Computed values

With MACE-MPA-0 (machine-learned potential), we obtain for Al$_2$Ru [I4/mmm] a volume of 13.8 Å³/atom. With Stillinger-Weber (force field), we obtain for Hg4SSeTe2 [Cm] a volume of 29.9 Å³/atom. Calculations on SnPbTe$_2$ [Pmm2] with PET-MAD-S 1.6 (machine-learned potential) yield a volume of 34.1 Å³/atom. With r²SCAN, we obtain for NbTaC [P3m1] (P3m1 ordered phase, 50% dissimilar pairs) a volume of 14.0 Å³/atom. With PET-OMAD-S (machine-learned potential), we obtain for WNbS$_4$ [Cmmm] a volume of 18.8 Å³/atom. Calculations on zinc blende ZnS [F$\bar{4}$3m] (under biaxial strain of +2% in the (001) plane) with LDA yield a volume of 18.9 Å³/atom. In the lab, unstrained ZnS (F-43m) shows a volume of 19.09 Å³/atom (diffraction). Calculations on MgGe$_2$O$_3$ [P4mm] with rev-vdW-DF2 yield a volume of 15.2 Å³/atom. Calculations on ZrOs2 [P63/mmc] with r²SCAN yield a volume of 16.7 Å³/atom. Measurements on it find a volume of 16.57 Å³/atom (diffraction). With PBE, we obtain for V$_3$Ta$_2$CN$_4$ [P3m1] (under biaxial strain of +2.4% in the (10$\bar{1}$0) plane) a volume of 10.1 Å³/atom. Calculations on cubic ReO$_3$ (under 5 GPa pressure) with SCAN yield a volume of 12.8 Å³/atom. When ReO3 (Pm-3m) at ambient pressure is measured, the volume is 13.02 Å³/atom (diffraction). With PBE, we obtain for Zn$_2$CdMg$_3$O$_6$ [Cm] a volume of 13.0 Å³/atom. With PBEsol, we obtain for Ge$_5$S$_2$Se$_2$Te [R$\bar{3}$m] a volume of 21.3 Å³/atom. With PBE, we obtain for Nb [Fm$\bar{3}$m] a volume of 18.7 Å³/atom. In the lab, Nb (Im-3m) shows a volume of 17.98 Å³/atom (diffraction). Calculations on NiTaSi$_2$ [I4/mmm] with PBEsol yield a volume of 13.3 Å³/atom. Calculations on LiBiO3 [R-3c] (-2% biaxial strain in the (0001) plane) with MACE-MPA-0 (machine-learned potential) yield a volume of 12.2 Å³/atom. With PBEsol, we obtain for ScBN$_2$ [P3m1] a volume of 10.0 Å³/atom. Calculations on AlGaAsP [Pm] with PET-MAD-S 1.6 (machine-learned potential) yield a volume of 21.6 Å³/atom. Calculations on MgNaAs [P4/nmm] (-1.5% [100] uniaxial strain) with PBEsol yield a volume of 22.5 Å³/atom. As measured, unstrained MgNaAs (P4/nmm) has a volume of 23.26 Å³/atom (diffraction). With PBE, we obtain for tetragonal perovskite TiPbO$_3$ (+1.2% [001] uniaxial strain) a volume of 14.1 Å³/atom. Experimentally, unstrained TiPbO3 (P4mm) has a volume of 12.67 Å³/atom (158 K, diffraction). With PBE+U, we obtain for MnMgBa$_3$O$_6$ [R$\bar{3}$c] a volume of 15.3 Å³/atom. With optB88-vdW, we obtain for GeBi$_4$Te$_7$ [P$\bar{3}$m1] a volume of 34.3 Å³/atom. Calculations on AlGaAsSb [R3m] with PBE yield a volume of 26.7 Å³/atom. With r²SCAN, we obtain for wurtzite CuCl [P6$_3$mc] a volume of 19.2 Å³/atom. When CuCl (P63mc) is measured, the volume is 21.25 Å³/atom (diffraction). With GFN1-xTB (tight binding), we obtain for AlGa$_2$In$_2$N$_5$ [Imm2] (under biaxial strain of +1% in the (001) plane) a volume of 14.4 Å³/atom.